Calculations on MoO3 (Pc) with r²SCAN yield a volume of 14.6 Å³ per atom. When MoO3 (Pnma) is measured, the volume is 12.69 Å³/atom (diffraction).
Calculations on LiNbO2 (P-6m2, no. 187) with r²SCAN yield a volume of 9.6 Å³ per atom. Experiment gives LiNbO2 (P63/mmc) a volume of 9.66 Å³/atom (diffraction).